Computed values

When SrLaAgAl [No. 216] is calculated with DFT (PBEsol), the C44 is 30.48 GPa, the polarization-averaged intraband plasma energy is 3.883 eV, the Poisson's ratio (Hill) is 0.304, the v_L (polycrystal) is 3.634 km/s, the transverse sound velocity v_t of the polycrystalline aggregate is 1.927 km/s and the θ_D from the mean sound velocity is 211.9 K.
We ran r²SCAN+SOC on MoB [No. 141] and found that its cell volume per atom is 10.3 Å^3/atom. When it is measured, the volume is 10.23 Å³/atom (diffraction).
We ran PET-MAD-S 1.6 (machine-learned potential) on Nb6Al2InC3 [Cm] and found that its bulk modulus B_0 is 169 GPa.
When Ta2Mn3Be [R-3m] is calculated with MACE-MPA-0 (machine-learned potential), the polycrystalline shear modulus in the Voigt-Reuss-Hill approximation is 56.87 GPa, the polycrystalline Young's modulus (Hill) is 155.3 GPa, the C11 is 276.4 GPa, the C12 is 175.1 GPa, the C13 is 129.9 GPa and the C33 is 304.9 GPa.
When BaMgS2 [Pmmn] is calculated with PET-MAD-S 1.6 (machine-learned potential), the polycrystalline shear modulus in the Voigt-Reuss-Hill approximation is 28.35 GPa, the polycrystalline Young's modulus (Hill) is 71.98 GPa, the Poisson's ratio (Hill) is 0.270, the v_L (polycrystal) is 4.949 km/s, the transverse sound velocity v_t of the polycrystalline aggregate is 2.780 km/s and the θ_D from the mean sound velocity is 312.7 K.
When La2InSi2 [Immm] is calculated with PET-OMAD-S (machine-learned potential) (remark: without LO-TO splitting), the top zone-centre optical mode is 374 1/cm.
We ran PET-OMat-S (machine-learned potential) on Si3C [No. 12] ((001) biaxial strain, ε = +0.75%) (remark: without LO-TO splitting) and found that its top zone-centre optical mode is 653 1/cm.
When BaPdGe3 [No. 107] (under uniaxial strain of -2% in the [110] direction) is calculated with r2SCAN meta-GGA, the DOS within ~0.2 eV of E_F is 0.378 states/eV per atom, the strain energy per atom is 2.585 meV/atom and the uniaxial stress σ (positive in tension) is -1.891 GPa.
We ran HSE06 hybrid DFT on Sc3CuGaAl2Ge2 [Amm2] and found that its calculated electronic band gap is 0.00 eV.
We ran DFT (PBEsol) on LiScSeTe [No. 160] and found that its calculated electronic band gap is 0.33 eV.
When NbSe2 [No. 12] is calculated with SCAN+rVV10, the cell volume per atom is 21.9 Å^3/atom. When NbSe2 (P-6m2) is measured, the volume is 21.56 Å³/atom (diffraction).
We ran PET-OMat-S (machine-learned potential) on TiMnCoSn [No. 216] ((001) biaxial strain, ε = -1.5%) and found that its cell volume per atom is 13.7 Å^3/atom.
When BaLa [Cmmm] is calculated with DFT-LDA, the DOS within ~0.2 eV of E_F is 2.210 states/eV per atom and the avg. Fermi velocity v_F is 2.027 10⁵ m/s.
When InGa2AlN2Sb2 [No. 6] is calculated with RPA@r²SCAN, the formation energy is -0.09 eV atom⁻¹.
When Co2FeAl [Fm-3m] (-3% biaxial strain in the (001) plane) is calculated with r²SCAN+rVV10, the calculated electronic band gap is 0.00 eV.
We ran DFT (PBEsol) on SrZnB2O5 [C2] and found that its formation energy is -2.45 eV atom⁻¹.
When HfV5 [No. 164] is calculated with HSE06 hybrid DFT, the calculated electronic band gap is 0.00 eV.
We ran DFT-LDA on Zr2TiCu [P4/mmm] and found that its lowest ω_opt(Γ) (< 0 if imaginary) is 116.8 1/cm.
When Pb2Ge3 [No. 160] is calculated with DFT (PBEsol), the cell volume per atom is 29.8 Å^3/atom.
We ran MACE-MPA-0+D3(BJ) (machine-learned potential) on K2ScInO4 [No. 10] (remark: without LO-TO splitting) and found that its top zone-centre optical mode is 500 1/cm.
When Zn2Hg2SeTe3 [No. 156] is calculated with DFT (PBEsol), the C44 is 14.95 GPa, the Poisson's ratio (Hill) is 0.334, the v_L (polycrystal) is 3.195 km/s, the transverse sound velocity v_t of the polycrystalline aggregate is 1.594 km/s and the θ_D from the mean sound velocity is 171.8 K.
We ran SCAN+rVV10 on In4SSe [No. 12] and found that its DOS within ~0.2 eV of E_F is 0.278 states/eV per atom.
We ran DFT (PBEsol) on CaPtO3 [Cmcm] and found that its calculated smallest valence-to-conduction band gap at the same k-point is 1.282 eV.
When LiLu2AuO2Te2 [No. 115] is calculated with DFT (PBEsol), the lowest ω_opt(Γ) (< 0 if imaginary) is 34.47 1/cm.